Task: estimate the r²SCAN result for Sc2WN4 (Fd-3m).
Answer: volume per atom 12.2 Å^3/atom

Task: estimate the r²SCAN result for K3TeO4F (P-43m).
Answer: enthalpy of formation -1.81 eV per atom

When Cu3NbS4 (P-43m) is measured, the volume is 20.80 Å³/atom (294 K, diffraction).
Q: What does r²SCAN give for sulvanite copper niobium sulfide?
A: The volume per atom is 20.6 Å^3/atom.

Task: estimate the derived from HSE06 and from r2SCAN's bands fitted to HSE06's (with spin-orbit coupling) result for LuAgSe2 (P2_12_12_1) (temperature: 300, bands: hse06, carriers: electrons, doping: 19).
Answer: calculated energy gap including spin-orbit interaction 2.01 eV

Q: What does a learned potential, on a structure that the potential relaxed and DFT didn't give for SrPd (Fm-3m)?
A: The volume of the MLFF-optimized structure without DFT optimization is 28.75 Å^3/atom, the formation energy from a machine-learning potential on its own relaxed structure without DFT relaxation is -0.420 eV per atom and the ΔE_MLIP vs. competing phases (MLIP-relaxed, not DFT-relaxed) is 172 meV per atom.

Q: What does r2SCAN+rVV10 give for HgCd2Br6 (C222)?
A: The volume per atom is 32.8 Å^3/atom.

Q: What does r²SCAN give for KLiSe (P4/nmm)?
A: The enthalpy of formation is -1.41 eV per atom.

Task: estimate the GGA-PBEsol result for Na2LiF3 (C2/m).
Answer: electronic part of the relative permittivity (ε_el) 1.95, frequency of the softest optical mode at the Brillouin-zone center 138 cm⁻¹, highest optical phonon frequency for q → 0 including the nonanalytic term 497 cm⁻¹ and ν(Li) for oscillation in unison with its own images 297 cm⁻¹

Q: What does r²SCAN give for NiGeS (Pca2_1)?
A: The net magnetization is 0.00 μB per atom.

Task: estimate the HSE06 result for CdClF (P4/nmm).
Answer: calculated energy band gap 3.90 eV

Q: What does r²SCAN give for Sc3RhC4 (Immm)?
A: The net magnetization is 0.00 μB per atom.

Q: What does HSE06, of the electrons alone, at long wavelengths give for AgScS2 (Fd-3m)?
A: The refr. index is 2.671 and the n_max − n_min is 0.000.